{"compound": "monoclinic La₄Se₃SO₄", "space_group": "Cm", "method": "DFT-PBEsol", "E_mix (ref. LaSO and LaSeO, both Cmce) [meV atom⁻¹]": 3.930}
{"compound": "monoclinic SrTeO₄", "space_group": "P2/c", "method": "r2SCAN+rVV10", "atomic volume [Å3/atom]": 14, "observed": "SrTeO4 (Pbcn): volume 15.40 Å³/atom (295 K, diffraction)"}
{"compound": "BaBi2O6", "space_group": "P-31m", "system": "(10-11) surface, 14.8 Å film", "method": "DFT-HSE06", "ionization potential (IP) [eV]": 7.8}
{"compound": "monoclinic Ba₂Cd₂Sb₃", "space_group": "C2/m", "system": "neutral barium-site vacancy (6-fold site), 28-atom cell", "method": "DFT-r2SCAN", "theoretical maximum gap around the Fermi energy [eV]": 0.291, "theoretical gap between the highest occupied and lowest unoccupied levels [eV]": 0.000}
{"compound": "trigonal Ga₂AlSb₃", "space_group": "P31m", "system": "tin-for-antimony substitution (next to 4 Ga), 1 in 18", "method": "SevenNet-0 (machine-learned potential)", "substitution energy E_sub [eV]": 0.4}
{"compound": "rhombohedral AuSn₂Sb", "space_group": "R3̄m", "method": "TM", "density of electronic states g(E) within roughly 0.2 eV on either side of the Fermi level [states/eV per atom]": 0.426, "average Fermi velocity [10⁵ m/s]": 9.834}
{"compound": "monoclinic BeGePAs", "space_group": "Cc", "system": "carbon-for-phosphorus substitution, 1 in 8", "method": "rev-vdW-DF2", "remark": "doubtful: it includes the strain energy of another functional's geometry", "substitution energy E_sub [eV]": 2.3}
{"compound": "Ti3Ag3S8", "space_group": "R-3m", "method": "DFT-r2SCAN", "a-axis lattice constant [angstrom]": 7.185, "c-axis lattice parameter [angstrom]": 18.86}
{"compound": "MgMoN2", "space_group": "P63/mmc", "method": "r2SCAN+D3(BJ)", "theoretical maximum gap around the Fermi energy [eV]": 0.874, "theoretical gap between the highest occupied and lowest unoccupied levels [eV]": 0.874}
{"compound": "orthorhombic Rh₃Pt₁₃", "space_group": "Amm2", "system": "neutral platinum-site vacancy (site 2 of 7), 32-atom cell", "method": "r2SCAN-L", "density of electronic states g(E) within roughly 0.4 eV on either side of the Fermi level [states/eV per atom]": 1.573}
{"compound": "Hf2Pt9Pd", "space_group": "P4/mmm", "system": "neutral Pt vacancy (site 3 of 4), 24-atom cell, from the pure elements", "method": "DFT-r2SCAN", "remark": "doubtful", "defect formation energy [eV]": 1.9}
{"compound": "(112̄0)-oriented hexagonal ZrPdAg surface", "space_group": "P6₃/mmc", "system": "9.4 Å film", "method": "DFT-r2SCAN", "surface energy [J m⁻²]": 1.5}
{"compound": "SnGe6", "space_group": "P-1", "system": "Al substituting for Sn, 1 in 4", "method": "DFT-PBEsol", "theoretical gap between the highest occupied and lowest unoccupied levels [eV]": 0.000}
{"compound": "tetragonal MgZr", "space_group": "P4/nmm", "method": "DFT-r2SCAN", "atomic volume [Å3/atom]": 23}
{"compound": "cubic CsKSiH₆", "space_group": "F4̄3m", "method": "DFT-r2SCAN", "hole effective mass mh* harmonically averaged over directions [m_0]": 1.674}
{"compound": "orthorhombic Al₄ZrTiO₁₀", "space_group": "Amm2", "system": "neutral oxygen-site vacancy (next to 2 Al and 2 Ti), 48-atom cell", "method": "DSH", "theoretical gap between the highest occupied and lowest unoccupied levels [eV]": 3.715}